Calculations on ThP2 (P4/nmm) with MACE-MPA-0 (machine-learned potential) yield a mean atomic volume of 21.6 A^3/atom.

With PBEsol, we obtain for Fe3Al (Fm-3m) a mean atomic volume of 11.3 A^3/atom.

As measured, PbTe (Fm-3m) has a volume of 33.90 Å³/atom (diffraction). Calculations on rock-salt PbTe (Fm-3m) with MS2 yield a mean atomic volume of 33.4 A^3/atom.

In experiments on GaP (F-43m), the volume is 20.24 Å³/atom (diffraction). Calculations on cubic GaP with rSCAN yield a mean atomic volume of 20.5 A^3/atom.

Calculations on MgCd2Te3 (P3m1) (+1% biaxial strain in the (0001) plane) with PET-OMat-S+D3(BJ) (machine-learned potential) yield a mean atomic volume of 34.5 A^3/atom.

In the lab, Ir (Fm-3m) at ambient pressure shows a volume of 14.15 Å³/atom (diffraction). With GFN1-xTB (tight binding), we obtain for fcc Ir (Fm-3m) (under 20 GPa) a mean atomic volume of 14.1 A^3/atom.

Calculations on MgZnF4 (I41/amd) (at 7.5 GPa) with PBE+D3 yield a mean atomic volume of 9.9 A^3/atom.

With PBE, we obtain for ordered Hf0.5Zr0.5O2 (Pban) a mean atomic volume of 11.4 A^3/atom.

Experiment gives CdS (F-43m) a volume of 24.81 Å³/atom (diffraction). Calculations on CdS (P63/mmc) with rev-vdW-DF2 yield a mean atomic volume of 20.7 A^3/atom.

Calculations on Sr2Ag2AsPb (P-6m2) with PBE yield a mean atomic volume of 28.7 A^3/atom.

Calculations on BaSO3 (P21/m) with PBEsol yield a mean atomic volume of 15.9 A^3/atom.

Calculations on NbS2 (P63/mmc) (at 8 GPa) with GFN1-xTB (tight binding) yield a mean atomic volume of 14.6 A^3/atom.

With MACE-MPA-0 (machine-learned potential), we obtain for Pd2LaSb2 (P4/nmm) ((100)-plane biaxial strain: +1%) a mean atomic volume of 23.4 A^3/atom.

Calculations on CdPb3S4 (Pmmm) ((001)-plane biaxial strain: +2%) with SevenNet-0 (machine-learned potential) yield a mean atomic volume of 26.1 A^3/atom.

With PET-OMat-S (machine-learned potential), we obtain for FeIr3 (Pm-3m) (remark: not the ground state) a mean atomic volume of 13.9 A^3/atom.

With rev-vdW-DF2, we obtain for PtSeTe (P3m1) ((10-10)-plane biaxial strain: -2.4%) a mean atomic volume of 21.9 A^3/atom.

With rev-vdW-DF2, we obtain for Cd3H4O5 (P-3m1) a mean atomic volume of 10.8 A^3/atom.

Calculations on CoFe4 (Fmmm) (uniaxially strained by -1.5% along [100]) with PBEsol yield a mean atomic volume of 10.9 A^3/atom.

With LDA, we obtain for LaSb2As3 (P-6m2) ((10-10)-plane biaxial strain: +0.75%) a mean atomic volume of 25.5 A^3/atom.

With PBE, we obtain for Al2GaN3 (Pm) (uniaxially strained by -0.5% along [010]) a mean atomic volume of 11.0 A^3/atom.

Experiment gives PtSi (Pnma) at ambient pressure a volume of 14.95 Å³/atom (diffraction). With PBE, we obtain for PtSi (Pm-3m) (under 1.5 GPa) a mean atomic volume of 14.6 A^3/atom.

With MACE-MPA-0+D3(BJ) (machine-learned potential), we obtain for ordered Sn0.25Si0.75O2 (C2) a mean atomic volume of 15.1 A^3/atom.

Calculations on ZnSiN2 (R3m) with PET-OMat-S+D3(BJ) (machine-learned potential) yield a mean atomic volume of 10.5 A^3/atom.

With SevenNet-l3i5 (machine-learned potential), we obtain for Ga3GdO6 (R3) a mean atomic volume of 11.2 A^3/atom.